With the RPA on the volume (on r2SCAN's orbitals), we obtain for Hf₂Sn₄Nb₂O₁₃ (hafnium tin niobium oxide) (P1, No. 1) an equilibrium volume V_0 within the random phase approximation (RPA) of 14.70 Å³/atom. With the RPA on the volume (on r2SCAN's orbitals), we obtain for MgB₁₂H₉ (P-3m1, No. 164) an equilibrium volume V_0 within the random phase approximation (RPA) of 10.50 Å³/atom. With the RPA on the volume (on r2SCAN's orbitals), we obtain for CoO(OH) (Pnma, No. 62) an equilibrium volume V_0 within the random phase approximation (RPA) of 7.43 Å³/atom. Measurements on CoO(OH) (P63/mmc) find a volume of 7.77 Å³/atom (diffraction). Calculations on the Zr-Ni-Ag compound ZrNi₄Ag (F-43m, No. 216) with the RPA on the volume (on r2SCAN's orbitals) yield an equilibrium volume V_0 within the random phase approximation (RPA) of 13.16 Å³/atom. With the RPA on the volume (on r2SCAN's orbitals), we obtain for SrTa2H6 (Fd-3m) an equilibrium volume V_0 within the random phase approximation (RPA) of 9.86 Å³/atom. Calculations on La₃GaO₆ (lanthanum gallium oxide) (Cmc2₁, No. 36) with the RPA on the volume (on r2SCAN's orbitals) yield an equilibrium volume V_0 within the random phase approximation (RPA) of 15.76 Å³/atom. With the RPA on the volume (on r2SCAN's orbitals), we obtain for Mg₂RhH₄ (magnesium rhodium hydride) (Immm, No. 71) an equilibrium volume V_0 within the random phase approximation (RPA) of 10.56 Å³/atom. Calculations on Pd₃H₂ (palladium hydride) (Immm, No. 71) with the RPA on the volume (on r2SCAN's orbitals) yield an equilibrium volume V_0 within the random phase approximation (RPA) of 9.85 Å³/atom.